First-principles data

Compound, Space group, System, experiment, Method, Cell volume per atom [Å^3/atom]
low cristobalite (SiO₂), -, (100) plane strained biaxially by +2%, unstrained SiO2 (P41212): volume 14.35 Å³/atom (diffraction), DFT-r2SCAN, 15
orthorhombic W₂IrCu, Fmmm, -, -, DFT-r2SCAN, 14